Simulation summary

When Zr₆Al₃CN₂ (C2/m) is calculated with r2SCAN+D3(BJ), the density of states within about 0.4 eV of the Fermi level is 0.333 states/eV per atom. We ran PBEsol on AgTl2GaF6 (P-3m1) and found that its shear modulus (Hill average) is 6.76 GPa, its Young's modulus (Hill average) is 17.52 GPa, its elastic constant C11 is 24.94 GPa, its elastic constant C12 is 8.18 GPa and its elastic constant C13 is 1.25 GPa. When Sr₄MgZnAl₂In₄ (P1) is calculated with vdW-DF3-opt2, the volume is 27.4 Å³ per atom. We ran r2SCAN on Rb₂H₂Te (C2/c) (+0.8% biaxial strain in the (100) plane) and found that its lowest optical phonon at the zone centre (negative if imaginary) is -69.22 cm⁻¹, its mean electronic relative permittivity is 3.263 and its long-wavelength refractive index (mean over directions) is 1.806. When VCr₃Se₅S (P1) is calculated with r2SCAN, the density is 5.281 g/cm³, the mean distance to the nearest neighbour is 2.474 Å, the lattice constant a is 6.288 Å, the lattice constant b is 6.314 Å, the lattice constant c is 6.764 Å and the mean distance from Se to its 4 nearest neighbours is 2.543 Å. We ran SCAN+rVV10 on La₅LuIn₂N₂ (I4/mmm) and found that its density of states within about 0.2 eV of the Fermi level is 0.463 states/eV per atom. When CaAgRhH₆ (F4̄3m) is calculated with PET-OMAD-S (machine-learned potential), the volume is 9.1 Å³ per atom. When GeBiSe3 (R-3) is calculated with rev-vdW-DF2, the lowest optical phonon at the zone centre (negative if imaginary) is 31.54 cm⁻¹. When WPt₂Cu (P4/mmm) is calculated with SevenNet-l3i5 (machine-learned potential) (remark: doubtful: it relaxed to a cell whose proportions differ from the given one's by over 8%), the shear modulus (Hill average) is 84.21 GPa, the Young's modulus (Hill average) is 223.9 GPa, the elastic constant C11 is 428.8 GPa, the elastic constant C12 is 127.5 GPa, the elastic constant C13 is 143.2 GPa and the elastic constant C33 is 304.6 GPa. We ran PBEsol+D3(BJ)-ATM+SOC on Fr₂TlInCl₆ (Fm3̄m) and found that its hole mass (harmonic mean over directions) is 0.607 m_e, its shear modulus (Hill average) is 8.67 GPa, its Young's modulus (Hill average) is 23.30 GPa, its elastic constant C11 is 54.16 GPa and its elastic constant C12 is 10.37 GPa. When HfZrTi₈Mn₂ (P1̄) is calculated with HSE06, the volume is 16.7 Å³ per atom. We ran mTASK on K₂CaCd₂Te₄ (C2/m) and found that its calculated band gap is 2.68 eV. When AgCuZnSiTe₄ (I4̄) is calculated with r2SCAN, the density is 5.704 g/cm³, the mean distance to the nearest neighbour is 2.599 Å, the lattice constant a is 6.072 Å, the lattice constant c is 12.24 Å and the mean distance from the Si site to its 4 nearest neighbours is 2.559 Å. When Ga4NP2As (I-42m) (+1.8% shear strain between [110] and [001]) is calculated with HSE06, the calculated band gap is 1.48 eV. We ran PET-OMAD-S+D3(BJ) (machine-learned potential) on In₃Al₃Sb₂As₄ (P3m1) (at 3 GPa) and found that its lowest optical phonon at the zone centre (negative if imaginary) is 24.18 cm⁻¹. We ran PBEsol on Fr₂CuAgO₄ (Amm2) and found that its transverse speed of sound in a polycrystal is 1.343 km/s and its elastic Debye temperature is 156.6 K. We ran WC on strontium metavanadate (SrV₂O₆) (C2/m) and found that its calculated band gap is 2.53 eV. We ran MS-PBEl on Ag2ZnHfTe4 (I-42m) and found that its formation energy is -0.33 eV per atom. We ran r2SCAN on HfTaAg (P4/nmm) and found that its resistivity from phonons at 300 K (in the basal plane) is 24.96 μΩ cm, its resistivity from phonons at 300 K (along c) is 44.12 μΩ cm, its electron-phonon coupling constant λ is 0.590 and its electrons' mean free path at 300 K is 4.162 nm. We ran r2SCAN on KAgZn₃O₄ (Cm) (+2.4% biaxial strain in the (010) plane) and found that its energy relative to the unstrained cell is 7.366 meV/atom and its mean in-plane stress, positive in tension is 3.558 GPa. When Ru₂Ge (Fm3̄m) is calculated with LDA, the formation energy is 0.29 eV per atom. When RbZnAs (P6̄m2) is calculated with PBEsol, the lowest optical phonon at the zone centre (negative if imaginary) is 69.47 cm⁻¹, the mean lattice thermal conductivity at 300 K is 3.453 W/(m K), the lattice thermal conductivity across the c axis at 300 K is 4.360 W/(m K), the lattice thermal conductivity along the c axis at 300 K is 1.637 W/(m K) and the mean lattice thermal conductivity at 300 K with a single isotope of each element is 3.514 W/(m K). When cubic indium(III) nitride (-0.8% biaxial strain in the (001) plane) is calculated with r2SCAN, the volume is 15.6 Å³ per atom. As measured, unstrained InN (P63mc) has a volume of 15.39 Å³/atom (diffraction). When In2AlBN4 (I-4) (+1% uniaxial strain along [110]) is calculated with r2SCAN, the lattice constant c is 8.463 Å, the density is 5.987 g/cm³, the mean distance to the nearest neighbour is 1.791 Å, the shortest distance from In to its first shell of neighbours is 2.152 Å, the longest distance from In to its first shell of neighbours is 2.208 Å and the mean transverse strain is -0.308 %.